| Compound | Symmetry | Case | experiment | Theory | Remark | Result |
|---|---|---|---|---|---|---|
| K2LiRb3Sb2 | #166 | - | - | GGA-PBEsol | doubtful | directional harmonic mean hole mass ⟨1/mh*⟩⁻¹ 1.348 m₀ |
| Nb3W2 | #12 | - | - | optB88-vdW | - | mean density of states in a window of roughly ±0.2 eV centred on EF 0.737 states/eV per atom |
| MoCo3Si5 | I-4m2 | - | - | GGA-PBEsol | without LO-TO splitting | highest Γ-point phonon frequency 415 cm^-1 |
| Ti2Ru4Ni2Al3Si | I4mm | - | - | r²SCAN | - | volume per atom 13.1 A^3/atom |
| Ba2OsP2 | #139 | - | - | r²SCAN | - | volume per atom 31.1 A^3/atom |
| defect chalcopyrite Ga2MnSe4 | - | +0.5% [001] uniaxial strain | unstrained Ga2MnSe4 (I-4): volume 24.76 Å³/atom (diffraction) | GGA-PBEsol | - | volume per atom 24.2 A^3/atom |
| Co4Fe3Si | #139 | - | - | optB86b-vdW | - | calculated band gap 0.00 eV |
| Ba2UCoS6 | Fm-3m | - | - | SevenNet-l3i5 (machine-learned potential) | - | polycrystalline shear modulus in the Voigt-Reuss-Hill approximation 27.87 GPa; E_Hill 72.78 GPa; elastic stiffness coefficient c11 94.99 GPa; elastic stiffness coefficient c12 46.26 GPa; elastic stiffness coefficient c44 30.48 GPa; Voigt-Reuss-Hill Poisson ratio ν_VRH 0.306 |
| AlBIr2 | #63 | - | - | GGA-PBEsol | - | ΔEf -0.56 eV/atom |
| Sc2Pt3Pd3 | Pmmm | - | - | r²SCAN | - | calculated band gap 0.00 eV |
| Al2Co2RhRuTi2 | #115 | - | - | GGA-PBEsol | - | total magnetic moment per atom 0.02 Bohr magnetons per atom |
| C26H10F4S4 | #14 | pressure: 1 GPa | - | r2SCAN+D3(BJ) | without LO-TO splitting | highest Γ-point phonon frequency 3249 cm^-1 |
| AgCl6Mo | #148 | - | - | GGA-PBEsol | - | volume per atom 22.6 A^3/atom |
| Ca2N3PSnTi | #6 | biaxial ε∥ = -1.2%, (001) plane | - | HSE | - | longest Ca–neighbour distance in the first coordination sphere 2.788 angstrom; strain perpendicular to the (001) plane 1.032 % |
| AsBiLaLu | #160 | biaxial ε∥ = -1.5%, (0001) plane | - | r²SCAN | - | mean density of states in a window of roughly ±0.2 eV centred on EF 0.140 states/eV per atom; strain energy Es 4.969 meV per atom; avg. in-plane stress (+ = tension) -1.689 GPa |
| C6N4 | #14 | - | - | PBEsol+D3(BJ) | - | calculated band gap 2.26 eV |
| Cd4MgS3Te2 | #8 | - | - | HSE | - | calculated direct gap Eg,dir 1.678 eV |
| F6Li2V | #162 | - | - | GGA-PBEsol | - | volumetric mass density 3.318 g/cc; average distance from each atom to its closest neighbor 1.890 angstrom; cell parameter a 4.849 angstrom; lattice parameter c 4.394 angstrom; average distance from the V site to its 6 nearest neighbors 1.854 angstrom |
| MnAu2Sn | Fm-3m | - | - | HSE | - | calculated band gap 0.00 eV |
| Hg3Cd2S5 | R3m | on the lattice of Pb3Cd2S5 | - | r2SCAN+rVV10 | doubtful: the gap is so narrow that the bands may be crossed or inverted | calculated band gap 0.14 eV |
| As2Cd2Sr | #164 | - | - | LDA | - | polycrystalline shear modulus in the Voigt-Reuss-Hill approximation 31.93 GPa; E_Hill 81.39 GPa; elastic stiffness coefficient c11 114.7 GPa; elastic stiffness coefficient c12 40.76 GPa; elastic stiffness coefficient c13 34.96 GPa |
| In6GaAlN8 | P3m1 | +2.4% biaxial strain in the (0001) plane | - | r²SCAN | - | directional harmonic mean hole mass ⟨1/mh*⟩⁻¹ 0.249 m₀; strain energy Es 14.32 meV per atom; avg. in-plane stress (+ = tension) 6.620 GPa |
| Bi2SSe2 | #12 | - | - | evGW@r2SCAN | - | calculated direct gap Eg,dir 1.016 eV |
| Hg3Se4Sn | #121 | [100] axis strained by +2%, remaining dimensions unchanged | - | MACE-MPA-0 (machine-learned potential) | - | strain energy Es 1.590 meV per atom; uniaxial normal stress (compression negative) 0.776 GPa |